Computed values

Calculations on TaW$_3$Se$_8$ [Imm2] (+1% [100] uniaxial strain) with r²SCAN+D3(BJ) yield an average DOS within approximately ±0.4 eV of the Fermi level of 0.251 states/eV per atom, a strain energy E$_s$ of 1.078 meV/atom and a uniaxial stress (tension positive) of 1.757 GPa. Calculations on V$_2$SnPt$_2$S$_{10}$ [Cm] (fixed V$_2$SnPt$_2$Se$_{10}$ cell) with r²SCAN+D3(BJ) yield an average DOS within approximately ±0.4 eV of the Fermi level of 0.384 states/eV per atom, a near-E$_F$ spin polarization of 55.93 % and a maximum local spin moment of 1.456 μB. With LDA, we obtain for USb2 [Pnma] an average DOS within approximately ±0.4 eV of the Fermi level of 2.407 states/eV per atom and a maximum local spin moment of 1.921 μB. Experiment gives USb2 (P4/nmm) an ordered moment of 1.9 μB (single crystal, for U, elastic neutron scattering). With rev-vdW-DF2, we obtain for Mg$_4$Ta$_2$Ni$_3$Pd$_3$ [P4/mmm] an average DOS within approximately ±0.4 eV of the Fermi level of 0.544 states/eV per atom.